DFT results

WC run on ZrNbC2 (space group P-6m2, no. 187), external pressure of 5 GPa finished: electronic density of states near the Fermi level (within about 0.2 eV) = 0.506 states/eV per atom, average Fermi velocity = 4.440 10⁵ m/s
r²SCAN run on InAlAs2 (space group P3m1), -3% biaxial strain in the (11-20) plane finished: E_strained − E_unstrained = 18.98 meV/atom, average in-plane stress (tensile positive) = -3.950 GPa
r²SCAN run on PtNi3S6 (space group R-3, no. 148), R-3 ordering, 50% unlike pairs finished: volume per atom = 15.5 A^3/atom
PBEsol+SOC run on MnCo2Zn (space group Fm-3m, no. 225) finished: magnetization M = 0.84 μ_B/atom
MS-PBEl run on V4N (space group Pm-3m, no. 221) finished: theoretical band gap = 0.00 eV
HSE run on TiGa3 (space group Pm-3m) finished: volume per atom = 15.6 A^3/atom; vs experiment: TiGa3 (I4/mmm): volume = 15.75 Å³/atom (diffraction)
rMGGAC run on Rb2GeBr3Cl2I (space group Cm, no. 8), Cm ordering, 60% unlike pairs finished: R(589 nm) = 12.43 %, optical constant n at 589 nm = 2.083, optical constant k at λ = 589 nm = 0.101, optical constant n at 193 nm = 2.101, optical constant k at λ = 193 nm = 0.851
SevenNet-l3i5 (machine-learned potential) run on PbRuO3 (space group P63/mmc, no. 194) finished: volume per atom = 13.0 A^3/atom
SCAN+rVV10 run on InAlO3 (space group R3c, no. 161) finished: electron effective mass = 0.31 m_e
r²SCAN run on Ca2CrVO6 (space group C2/m, no. 12) finished: volume per atom = 10.7 A^3/atom
MACE-MPA-0+D3(BJ) (machine-learned potential) run on Zr2Sn2S5Se3 (space group P3m1, no. 156), external pressure of 2 GPa finished: volume per atom = 22.0 A^3/atom
SevenNet-l3i5 (machine-learned potential) run on Pb2Zn2S3Te (space group R3m, no. 160) (remark: without LO-TO splitting) finished: maximum zone-center phonon frequency (no LO-TO splitting) = 277 cm⁻¹
GGA-PBEsol run on YZnGa (space group P-6m2, no. 187) finished: density ρ = 6.381 g/cm³, mean NN distance = 2.699 Å, lattice parameter a = 4.348 Å, lattice parameter c = 3.560 Å, shortest Ga nearest-neighbor distance = 2.511 Å
EAM (force field) run on Zr5Pt3 (space group P-4m2, no. 115) (remark: without LO-TO splitting) finished: maximum zone-center phonon frequency (no LO-TO splitting) = 301 cm⁻¹
HSE12 run on Nb5Co (space group Cmmm, no. 65) finished: theoretical band gap = 0.00 eV
HSE run on CoGe2 (space group C2/m, no. 12) (remark: doubtful: it includes the strain energy of another functional's geometry) finished: heat of formation = 0.10 eV/atom
r²SCAN+D3(BJ) run on C4H10N12O8 (space group C2/c) finished: volume per atom = 9.8 A^3/atom; vs experiment: volume = 10.27 Å³/atom (296 K, diffraction)
vdW-DF-cx run on Al2Te2ClBr (space group Cm, no. 8) (remark: doubtful: it includes the strain energy of another functional's geometry) finished: heat of formation = -0.92 eV/atom
BLYP run on FeCo4Si2 (space group R-3m, no. 166) finished: magnetization M = 0.63 μ_B/atom
GGA-PBEsol run on Os2Fe4GaSn (space group Amm2, no. 38), (010) plane strained biaxially by -2.4% finished: volume per atom = 13.0 A^3/atom
HSE run on NaNbO3 (space group Pm-3m, no. 221) finished: lowest zone-centre optic mode frequency (negative when imaginary) = -201.3 cm⁻¹
GGA-PBEsol run on TiNi3SiGe (space group P-6m2, no. 187) finished: volume per atom = 12.3 A^3/atom
GW (G₀W₀@HSE06) run on GeHfO3 (space group R3m, no. 160) finished: theoretical band gap = 5.52 eV
r²SCAN run on NbCo3NiAg (space group Cm), Cm order with 42% unlike pairs (remark: doubtful) finished: ΔE vs. R3m order = 9.933 meV/atom